Simulation summary

HSE06 hybrid DFT predicts that FNbO7Ta2 [Cmmm, no. 65] has a calculated least direct gap of 2.77 eV.
HSE06 hybrid DFT predicts that Nd3SbTe3 [P2_13, no. 198] (remark: 4f levels left out) has a calculated least direct gap of 1.05 eV.
HSE06 hybrid DFT gives cubic AsIn [F-43m, no. 216] a calculated least direct gap of 0.43 eV. Measurements on AsIn (F-43m) find a band gap of 0.36 eV.
HSE06 hybrid DFT predicts that CsLaO2 [P6_3/mmc, no. 194] has a calculated least direct gap of 4.33 eV.
HSE06 hybrid DFT predicts that RaSe4Zn3 [P3_121, no. 152] has a calculated least direct gap of 2.22 eV and a calculated band gap with spin-orbit coupling of 2.07 eV.
HSE06 hybrid DFT predicts that Ba3MgO9TiW [P6_3mc, no. 186] has a calculated least direct gap of 4.34 eV.
HSE06 hybrid DFT gives Lu3O6Sc [R-3, no. 148] a calculated least direct gap of 5.92 eV, a density of 8.22 g/cm³ and an energy above competing phases of -2 meV/atom.
HSE06 hybrid DFT predicts that HfNNbO3 [P-1, no. 2] has a calculated least direct gap of 3.38 eV.